Computed values

r²SCAN with spin–orbit coupling run on tetragonal Fe5SiB2 (I4/mcm, #140) finished: orbital magnetic moment of boron with spins along c = -0.002 μB, B orbital magnetic moment (spin quantization axis along a) = -0.002 μB
DFT (r2SCAN) run on m-ZrO2, H_i-O_i pair finished: E(3+/+) - E_VBM = 0.04 eV
r²SCAN with HSE06 band edges run on LiNbO3-type LiTaO3, point defect Ti_Ta, under the most favorable growth conditions for the defect finished: E_f(q = +3, E_F = E_VBM) = -1.65 eV, E_f(q = +2, E_F = E_VBM) = -0.61 eV
DFT (r2SCAN) run on hexagonal AuSc4N3 (P63/mmc, #194) finished: universal anisotropy factor A_U = 0.11
HSE06 with spin–orbit coupling run on Sr2BiGaO6 (I4/m) finished: intrinsic carrier concentration n_i at T = 900 K = 2e+15 cm^-3
r²SCAN0 run on rhombohedral CuFeO2 finished: unit cell dimension a = 3.018 Å, unit-cell edge length c = 17.101 Å; vs experimental value: a = 3.03, c = 17.13 Å (delafossite)
r²SCAN+rVV10 shifted to the HSE06 gap run on rhombohedral Y2SiI2 (R-3m, #166) finished: α_dir(589 nm) = 31 per μm
DFT (r2SCAN) run on rhombohedral Sr3SbO6 (R-3, #148) finished: Curie transition temperature = 76 K, spin-wave stiffness = 449 meV Å², exchange stiffness constant = 1.2 pJ/m
r²SCAN with HSE06 band edges run on sinoite (Si2ON2), point defect H_O (remark: further charges may be stable) finished: E(+/-) - E_VBM = 3.78 eV, E_CBM - E(+/-) = 2.83 eV
r²SCAN+rVV10 run on HgBrCl (P21/m) finished: Hg-site V_zz = -45.5 ×10²¹ V/m², Hg-site field-gradient asymmetry parameter = 0.02, absolute value of eQV_zz/h at the mercury nucleus = 425 MHz, highest Hg NQR frequency = 213 MHz
DFT (r2SCAN) run on tetragonal Ni2AuAl (P4/mmm, #123) finished: absolute value of eQV_zz/h at the gold nucleus = 20.1 MHz, highest Au NQR frequency = 10.0 MHz
r²SCAN with spin–orbit coupling run on hexagonal V4AuGaN2 (P-6m2, #187) finished: anisotropy constant K = -0.31 MJ/m³, magnetocrystalline anisotropy energy = -0.047 meV per magnetic atom
hybrid DFT (HSE06) run on amorphous Hf18.18Si18.18N18.18O45.45, point defect Ru_Hf, site-averaged (remark: this method failed its lab check in oxides; a learned potential made the glass; only 1 of 6 sites gave a value) finished: Anderson effective correlation energy U for the +1 charge state = 0.84 eV
r²SCAN with spin–orbit coupling run on trigonal RbBiMnCl6 (P-31c, #163) finished: orbital magnetic moment of manganese with spins along c = 0.005 μB, orbital moment μ_L of Mn with magnetisation parallel to [1 −1 0] = 0.006 μB
DFT (r2SCAN) run on rhombohedral LaPdAgAu (R3m, #160), Mössbauer signal from 197Au nuclei finished: Au quadrupole splitting = 1.93 mm/s, Au-site V_zz = 18.2 ×10²¹ V/m², Au-site field-gradient asymmetry parameter = 0.00
DFT (r2SCAN) run on orthorhombic HfTiMn (Imma, #74) finished: mean spins by Hirshfeld partitioning (Mn) = 2.93 μB
RPBE run on MgCu2 (Fd-3m) finished: elastic stiffness constant C33 = 120 GPa, elastic stiffness constant C44 = 42.4 GPa, elastic stiffness constant C66 = 42.4 GPa; vs experimental value: C44 = 42.3 GPa
DFT-PBEsol run on Fe3NiN (Pm-3m) finished: electrical resistivity at 300 K = 100.0 μΩ-cm; vs experimental value: Fe3NiN (Pm-3m): resistivity = 101 μΩ cm (film, 50 nm, 300 K, van der Pauw)
r²SCAN with spin–orbit coupling run on Na2FeReO6 (R-3) finished: orbital moment μ_L of Fe for spins parallel to [1 0.86 −0.26] = 0.019 μB, orbital moment μ_L of Fe for spins parallel to [−0.44 1 0.07] = 0.019 μB
HSE06 with spin–orbit coupling run on FeP4 (C2221) finished: σ_aa/τ at zero doping and T = 900 K = 0.00012 ×10¹⁸ per Ω m s, intrinsic electrical conductivity in the b direction divided by the relaxation time at 900 K = 0.00013 ×10¹⁸ per Ω m s, intrinsic electrical conductivity in the c direction divided by the relaxation time at 900 K = 9.9e-05 ×10¹⁸ per Ω m s
r²SCAN with spin–orbit coupling run on CaFe2P2 (I4/mmm) finished: anisotropy constant K = 0.069 MJ/m³, magnetocrystalline anisotropy energy = 0.017 meV per magnetic atom
DFT (r2SCAN) run on hexagonal ordered Ba0.5Sr0.5Au2 (P6/mmm, #191), Mössbauer signal from 197Au nuclei finished: Au quadrupole splitting = 2.76 mm/s, Au-site V_zz = 26.1 ×10²¹ V/m², Au-site field-gradient asymmetry parameter = 0.00
DFT (r2SCAN) run on tetragonal Sc3IrAu2 (P4/mmm, #123), Mössbauer signal from 197Au nuclei finished: Au quadrupole splitting = -0.10 mm/s, Au-site V_zz = -0.93 ×10²¹ V/m², Au-site field-gradient asymmetry parameter = 0.00
DFT (r2SCAN) run on monoclinic ordered In0.25Al0.75N (Cm, #8) finished: axial thermal expansivity (1/a)(da/dT) at 300 K = 3.4 ×10⁻⁶ K⁻¹, thermal expansion coefficient along the b axis at 300 K = 3.5 ×10⁻⁶ K⁻¹, lattice thermal expansion coefficient (1/c)(dc/dT) at 300 K = 3.8 ×10⁻⁶ K⁻¹